Within HSE06, FeCo2Pb (Fm-3m, cubic) (on the lattice of FeCo2Ge) is found to have a total magnetic moment per atom of 1.50 μB/atom. Within WC, Sr2MnHgO2Se2 (Cm) is found to have a total magnetic moment per atom of 0.00 μB/atom. Within HLE17, Cd2MnI6 (P-31m, trigonal) (on the lattice of Ca2MnI6) is found to have a total magnetic moment per atom of 0.56 μB/atom. Sr2K2NiO2Te2 (I4/mmm) was studied in HSE06 (remark: not the ground state), where its total magnetic moment per atom equals 0.22 μB/atom. Ba2IrZnO6 (Fm-3m) was studied in MS-B86bl (remark: not the ground state), where its total magnetic moment per atom equals 0.30 μB/atom. Within r²SCAN+rVV10, ZrMnAu4 (C2/m, monoclinic) is found to have a total magnetic moment per atom of 0.74 μB/atom. Within r²SCAN, Co2RuSn (Fm-3m, cubic) is found to have a total magnetic moment per atom of 1.27 μB/atom. WCo5 (P-62m) was studied in AM05, where its total magnetic moment per atom equals 0.61 μB/atom. Within PBEsol, MnNiO2 (Cmmm) is found to have a total magnetic moment per atom of 1.10 μB/atom. Within HSE06, HgMn4S2Te3 (R3m) (on the lattice of HgZn4S2Te3) is found to have a total magnetic moment per atom of 2.00 μB/atom. LiRuF6 (R-3, rhombohedral) was studied in r²SCAN, where its total magnetic moment per atom equals 0.38 μB/atom. Within HSE06, BaVO2H (P4/mmm, tetragonal) is found to have a total magnetic moment per atom of 0.40 μB/atom. MnCo2Sn (Fm-3m) (+3% uniaxial strain along [110]) was studied in r²SCAN, where its total magnetic moment per atom equals 1.31 μB/atom. In experiments on unstrained MnCo2Sn (Fm-3m), the saturation moment per atom is 1.235 μB (powder, 5 K, SQUID). Fe4Ni5 (I4/mmm) was studied in r²SCAN, where its total magnetic moment per atom equals 1.72 μB/atom. Within LDA (VWN), Sn2MoS2Se4 (P-3m1, trigonal) is found to have a total magnetic moment per atom of 0.00 μB/atom. Ca2EuZn2Ga (I4/mmm, tetragonal) was studied in r²SCAN, where its total magnetic moment per atom equals 1.18 μB/atom.